Simulation summary

According to PBE, CoCuSi2 (100) (space group #31) (10.2 Å thick film) has a γ_surf of 1.6 J/m^2.
At the PBEsol+D3(BJ) level, ordered Cs0.5K0.5F (space group #123) (remark: doubtful) shows a directional harmonic mean hole mass ⟨1/mh*⟩⁻¹ of 1.524 m₀.
In experiments on SnSSe (alloy, P-3m1), the band gap is 1.59 eV (nanostructure, diffuse reflectance). According to PBE+D3(BJ), a sheet of SnSSe (space group P3m1) (2 layers) has a calculated energy band gap of 0.9 eV.
According to PBEsol, Cl_O (1-fold site) in alpha-cobalt(II) sulfate (1-in-24 replacement) has a total magnetic moment per cell of 17 Bohr magnetons and a largest single-site spin moment (m_max) of 2.580 Bohr magnetons.
According to PBE, V_Mo^0 in WC-type molybdenum monocarbide (36-site supercell) has a DOS near EF (about ±0.4 eV) of 0.314 states/eV per atom.
According to PET-OMAD-S (machine-learned potential), zirconium germanate (001) (space group #88) (10.7 Å thick film) has a γ_surf of 1.1 J/m^2.
At the r2SCAN level, the (110) surface of IrO2 (space group P42/mnm) (16.0 Å film) shows a DOS near EF (about ±0.2 eV) of 0.522 states/eV per atom.
According to SevenNet-l3i5 (machine-learned potential), NbMoTa2S8 (space group #47) has a formation energy of -0.7 eV atom⁻¹.
According to PBE, ordered In0.5Ga0.5Sb (space group #160) has a DOS near EF (about ±0.4 eV) of 0.064 states/eV per atom.
At the HSE06@PBE level, lithium indium oxide (110) (space group #141) (7.7 Å thick film) shows a CBM depth below vacuum of 3.6 eV.
At the PBE level, ilmenite-type potassium metaantimonate (11-20) (8.2 Å thick film) shows a CBM depth below vacuum of 4.1 eV.
According to MACE-MPA-0+D3(BJ) (machine-learned potential), V_N^0 (next to 2 In and 4 Sc) in ordered Sc0.75In0.25N (space group #139) (32 atoms per supercell, pure elements as reference) has a defect formation enthalpy ΔHf of 2.3 eV.
At the PET-OMAD-S (machine-learned potential) level, ordered Hg0.75Zn0.25S0.5Te0.5 (space group #8) shows an atomic volume of 28 A^3/atom.
According to PET-OMAD-S (machine-learned potential), ordered Hf0.5Zr0.5O2 (space group #59) has an atomic volume of 11 A^3/atom.
At the PBEsol level, ordered In0.4Al0.6As (11-20) (space group #160) (4.1 Å thick film) shows a VBM depth below vacuum of 5.4 eV.
At the r2SCAN level, a free-standing 2D crystal of ZrMoSe2Te2 (space group #6) (number of layers: 1) shows a DOS near EF (about ±0.2 eV) of 0.501 states/eV per atom.
According to LDA, ordered Ta0.5Nb0.5Bi (010) (space group #44) (3.9 Å thick film) (remark: doubtful: it includes the strain energy of another functional's geometry) has a γ_surf of 1.1 J/m^2.
According to r2SCAN, SnGe6Si3 (space group R3m) has a cell length a of 4.021 angstrom and a c of 49.43 angstrom.
At the PBE level, Y_Zr in C15 ZrMo2 (space group #227) (1-in-8 replacement) shows an energy of substitution of 0.8 eV.
According to optB88-vdW, Li2HfN2 (10-11) (space group #164) (10.0 Å thick film) has a CBM depth below vacuum of 2.5 eV.
According to PBE, Ti2Ru3RhAl2 (space group I-4m2) (remark: doubtful) has a DOS near EF (about ±0.4 eV) of 0.424 states/eV per atom.
At the HSE06@PBE level, ordered Sn0.5Ge0.5Sb2Te4 (space group #12) (remark: doubtful: the step to a band edge, which was taken from another method's bands, may not hold here) shows a calculated direct band gap of 0.288 eV.
When Sn3N4 (Fd-3m) is measured, the ionisation energy is 5.9 eV (film). According to LDA, the (0001) surface of beta-Sn3N4 (space group P63/m) (3.4 Å film) (remark: doubtful: the cells may differ in a second way, such as a distortion that only some of them made, so their differences needn't come from the stated change) has a VBM depth below vacuum of 6.2 eV.
At the r2SCAN level, ordered In0.5Ga0.5N (space group #156) shows a cell length a of 3.365 angstrom and a c of 5.510 angstrom.